DFT results

According to BKS (force field), alpha-quartz SiO2 has a volume of 12.7 Å³/atom. Experimentally, it has a volume of 12.56 Å³/atom (diffraction).

According to DFT-PBEsol, tetragonal Sr2ZrNbO6 [I4/m] has an energy of formation of -3.13 eV/atom.

At the DFT (LDA) level, InN (remark: doubtful) shows an elastic constant C44 of 48.90 GPa, a Poisson's ratio (Hill average) of 0.332, a Vickers hardness (empirical estimate) of 8.335 GPa, a longitudinal speed of sound in a polycrystal of 5.568 km/s, a transverse speed of sound in a polycrystal of 2.792 km/s and an elastic Debye temperature of 377.2 K. Experiment gives it a Vickers hardness of 11.2 GPa and a Debye temperature of 660 K (wurtzite, calorimetric, calorimetry). Experiment gives InN (P63mc) a C44 of 55 GPa (film, grazing-incidence inelastic x-ray scattering).

According to rev-vdW-DF2, monoclinic Bi4Se3Te3 [C2/m] has an energy of formation of -0.29 eV/atom.

According to DFT-PBE, Pb4S3Se [R-3m] (-2.4% uniaxial strain along [0001], other dimensions held) has an energy relative to the unstrained cell of 3.900 meV/atom and a uniaxial stress, positive in tension of -1.887 GPa.

According to PET-OMat-S (machine-learned potential), tetragonal ZrOS has a lowest optical phonon at the zone centre (negative if imaginary) of 152.7 cm⁻¹.

According to GFN1-xTB (tight binding), anatase TiO2 [I4_1/amd] ((110)-plane biaxial strain: -2%) has a lowest optical phonon at the zone centre (negative if imaginary) of -42.45 cm⁻¹.

According to rSCAN, a sheet of Re2Te3S has a density of states within about 0.2 eV of the Fermi level of 0.223 states/eV per atom.

According to DFT-PBE, tetragonal BaPdF4 [I4/mcm] ((110)-plane biaxial strain: -2.25%) has a strain normal to the (110) plane of 2.254 %.

At the HSE06@PBE level, tetragonal Sr2HfSnO6 [P4/m] (under 8 GPa pressure) shows a theoretical band gap of 5.82 eV.

At the DFT-PBEsol level, orthorhombic AlBN2 [Pmc2_1] (+1% axial strain in the [100] direction) shows an energy relative to the unstrained cell of 1.078 meV/atom and a uniaxial stress, positive in tension of 4.465 GPa.

According to SevenNet-0 (machine-learned potential), trigonal CaCdZnSb2 [P3m1] ((0001)-plane biaxial strain: +1%) has a volume of 28.1 Å³/atom.

According to Tersoff (force field), wurtzite GaN [P63mc] (+1% uniaxial strain along [11-20]) has a lowest optical phonon at the zone centre (negative if imaginary) of 152.6 cm⁻¹.

At the PBE+D3(BJ) level, hexagonal ZrVS4 [P-6m2] ((0001) in-plane biaxial strain of +1%, no out-of-plane cell relaxation) shows a net moment of 0.13 μB/atom.

According to DFT-PBEsol, zinc-blende InP [F-43m] has an energy of formation of -0.21 eV/atom. Experiment gives it a formation enthalpy of -0.46 eV/atom (298 K).

At the PBE+D3(BJ) level, orthorhombic Sb2S3 [Pnma] (-0.75% axial strain in the [010] direction) shows an energy relative to the unstrained cell of 0.338 meV/atom and a uniaxial stress, positive in tension of -0.618 GPa.

According to PET-MAD-S 1.6 (machine-learned potential), Na6NI3 [Fm-3m] has a volume of 30.3 Å³/atom.

According to SevenNet-0 (machine-learned potential), orthorhombic Co2Pd [Immm] ((001)-plane biaxial strain: -3%) (remark: doubtful: it relaxed to a cell whose proportions differ from the given one's by over 8%) has a volume of 12.5 Å³/atom.

According to DFT-r2SCAN, cubic Mn6PtGe2O9 [Fm-3m] has a largest spin moment on one atom of 4.440 μB.

According to HSE06@PBE, NaLiNb2O6 [R3] has a theoretical band gap of 5.13 eV.

At the DFT-PBE level, orthorhombic FeNiB2 [Amm2] shows a net moment of 0.29 μB/atom.

According to DFT-r2SCAN, monoclinic Na6ZnSn2 [C2/m] ((010)-plane biaxial strain: -2.4%) (remark: doubtful: the gap is so narrow that the bands may be crossed or inverted) has a theoretical band gap of 0.11 eV.

At the MACE-MPA-0 (machine-learned potential) level, monoclinic CoNi3Cu2Sn2 [Pm] ((010)-plane biaxial strain: +1.6%) shows an energy relative to the unstrained cell of 4.745 meV/atom and a mean in-plane stress, positive in tension of 3.413 GPa.

At the DFT-PBEsol level, tetragonal PbZnO2 [P4/nmm] ((001)-plane biaxial strain: +2%) (remark: doubtful: the gap is so narrow that the bands may be inverted) shows a hole mass (harmonic mean over directions) of 0.773 m_e.

According to DFT-r2SCAN, cubic SrNbO3 [Pm-3m] (lattice fixed to that of SrFeO3) (remark: doubtful) has a density of states within about 0.2 eV of the Fermi level of 0.194 states/eV per atom.

According to DFT-PBE, monoclinic BeZn3Te4 [Cc] has an energy relative to the Cm order with 42% unlike pairs of -0.002 meV/atom.

According to DFT-PBEsol, orthorhombic NbWO5 [Amm2] has a volume of 13.4 Å³/atom.

According to GLLB-SC, InGaAl2N4 [Pm] has a hole mass (harmonic mean over directions) of 0.652 m_e.

According to DFT-r2SCAN, cubic Pr2CdTiO6 [Fm-3m] has a net moment of 0.40 μB/atom.

At the PET-OMat-S (machine-learned potential) level, IrAg3 [Pnnm] shows a volume of 16.7 Å³/atom.

According to MACE-MPA-0 (machine-learned potential), tetragonal CuInO2 [P4mm] has an energy of formation of -0.88 eV/atom.

According to PET-OMat-S (machine-learned potential), TaRuCN [P3m1] (remark: without LO-TO splitting) has a top optical phonon of 620 cm-1.